compound & symmetry & system & experiment & theory & result \\
\hline
stishovite (O$_2$Si) & - & (100)-oriented surface, film thickness 10.5 Å & bulk O2Si (P42/mnm): optical gap 8.75 eV (single crystal, 290 K, optical absorption threshold) & DFT (PBEsol) & theoretical energy gap 4.69 eV \\
C15 Zn$_2$Zr & - & Mo incorporated on the Zr sublattice (Mo$_{\mathrm{Zr}}$), 1 out of 8 & - & DFT (PBEsol) & substitution energy E$_{sub}$ 0.73 eV \\
IrTe$_2$ & C2/m, No. 12 & (010)-oriented surface, film thickness 4.0 Å & IrTe2 (P-3m1): work function 5.3 eV (single crystal, (001) face, 298 K, photoemission secondary-electron edge) & DFT (PBEsol) & work function Φ 4.42 eV \\
Ge$_2$Si$_3$Sn & Imm2, No. 44 & - & - & hybrid DFT (HSE06) & theoretical energy gap 0.91 eV \\
ordered Mg$_{0.6}$Zn$_{0.4}$O & Immm, No. 71 & (001)-oriented surface, film thickness 22.5 Å & - & DFT (PBEsol) & electron affinity 2.93 eV \\
MgSSeZn & R3m, No. 160 & (11$\bar{2}$0)-oriented surface, film thickness 8.1 Å & - & DFT (r2SCAN) & electron affinity 3.27 eV \\
ReWS3Te & P2_1/m, No. 11 & - & - & optB88-vdW & mean density of states in a window of roughly ±0.4 eV centred on E$_F$ 0.385 states/eV per atom \\
W2Mo2Se3Te5 & Pm & As substituting for Te (site 3 of 5), 1 in 10 & - & PBE+D3(BJ) & mean density of states in a window of roughly ±0.4 eV centred on E$_F$ 0.327 states/eV per atom \\
AsGa$_3$Sb$_2$ & P3m1, No. 156 & (11$\bar{2}$0)-oriented surface, film thickness 6.3 Å & - & DFT (PBEsol) & surface energy 0.59 J m⁻² \\
In4TeSeS2 & P3m1 & Cl substituting for S (site 2 of 2), 1 in 8 & - & PBE+D3(BJ) & theoretical largest gap near E$_F$ 0.259 eV; theoretical energy separation between the highest filled and lowest empty states 0.000 eV \\
CN$_2$Nb$_2$W & Amm2, No. 38 & - & - & DFT (PBEsol) & lattice parameter a 2.848 angstrom; b lattice parameter 2.935 angstrom; c-axis lattice parameter 15.21 angstrom; density ρ 10.70 g/cm^3; average nearest-neighbour interatomic distance 2.188 angstrom; shortest interatomic distance 2.143 angstrom \\
Ge$_3$HfN$_8$Si$_2$ & C2, No. 5 & - & - & DFT-LDA & volume per atom 10.9 Å3/atom \\